Calculated properties

r²SCAN+rVV10 gives Co1 Ga5 K1 (Cmcm) a density of 5.00 g/cm³, a cohesive energy of 3.09 eV/atom and a states at Fermi level of 0.387 per eV per atom.
r²SCAN+U gives NiVO3 (P-1) a shear modulus of 92 GPa and a Young's modulus of 238 GPa.
RPBE gives Cd1 I1 (P-3m1) (compare: mixture) a band gap in RPBE of 1.66 eV.
an estimate of Ce³⁺'s light (r²SCAN+U ΔSCF and a learned potential's force constants, scaled to measurement) gives Ca1 Gd2 La2 Mg1 O12 Si2 (I4_1/acd) an estimated energy of Ce³⁺'s 5d-4f emission of 2.23 eV.
HSE06 predicts that ordered K1.75Na0.25Sn2O3 (R32) has a calculated band gap with spin-orbit coupling of 1.71 eV, a density of 4.03 g/cm³ and an energy above competing phases of 26 meV/atom.
r2SCAN predicts that Sc2Hf3 (Cmcm) has a volume of 23.1 Å³ per atom.
r²SCAN+U predicts that Co1 Fe7 Mo12 O48 (P1) (remark: the magnetic order is undecided) has a largest atomic moment of 4.02 μB, a magnetisation of 0.05 T and a lead of parallel spins over the best other order of -6 meV per magnetic atom.
r²SCAN+rVV10 gives the (100) surface of BaCa2Ru2O7 (Cmc21) a work function of 2.89 eV.
LDA gives the La1 Ni5(11-21) surface (P6/mmm) a surface energy of 2.10 J/m².
r²SCAN+U gives Li2HfVO4 (I-4m2) a largest atomic moment of 2.10 μB, a magnetisation of 0.00 T and a lead of parallel spins over the best other order of -110 meV per magnetic atom.
r²SCAN+rVV10 gives Ba9Hg2Te9 (I4/mmm) a net magnetic moment of 0.00 μB per atom.
r2SCAN gives TiNb15Co16Ge12Si4 (Pm) a formation energy of -0.50 eV per atom.
r2SCAN gives ordered Lu6Zr5Ge0.5Si0.5O21 (Cm) a bulk modulus of 108 GPa.
r2SCAN predicts that a neutral N vacancy in CeBN2 (P-1) (N-rich) has a formation energy of 3.30 eV.
HSE06 predicts that Bi3 Lu5 S12 (P2_1/m) has a calculated least direct gap of 2.52 eV.
HSE06 predicts that Bi2 Ca1 O4 (C2/c) has a calculated least direct gap of 3.72 eV and a calculated band gap with spin-orbit coupling of 3.56 eV.